Simulation summary

PBEsol+U run on SnHfSr2O6 (I4/m, no. 87) finished: theoretical lowest direct bandgap = 4.095 eV
DFT-PBE run on tin dioxide (C2/c, no. 15) finished: average volume per atom = 16.9 Å3/atom [expt.: SnO2 (P42/mnm): volume = 11.91 Å³/atom (diffraction)]
DFT (LDA) run on zinc germanium nitride (P-6m2, no. 187) (remark: doubtful: it relaxed to a cell whose proportions differ from the given one's by over 8%) finished: ΔHf = 0.36 eV atom⁻¹
MACE-MPA-0 (machine-learned potential) run on InSc5N6 (P2/m, no. 10) finished: bulk elastic modulus = 188 GPa
DFT (LDA) run on PdNi3Ge2Si2 (Pm), -0.75% biaxial strain in the (010) plane finished: DOS within ~0.2 eV of EF = 0.293 states/eV per atom
DFT-PBEsol run on Cs2HfCl6 (Fm-3m), +1.5% biaxial strain in the (110) plane finished: average volume per atom = 31.3 Å3/atom
rev-vdW-DF2 run on Sn2AsF (Pmn2_1, no. 31), pressure: 1.5 GPa (remark: doubtful: the gap is so narrow that the bands may be crossed or inverted) finished: theoretical lowest direct bandgap = 0.706 eV
DFT-PBE run on NbTaK2O6 (P4/mmm, no. 123) finished: unit cell dimension a = 4.025 angstrom, cell parameter along the c axis = 8.051 angstrom, ρ_calc = 5.703 g/cm^3, average nearest-neighbor distance ⟨dNN⟩ = 2.178 angstrom, shortest center-to-vertex distance in the Nb coordination polyhedron = 2.013 angstrom, maximum first-shell Nb–neighbour separation r_max = 2.013 angstrom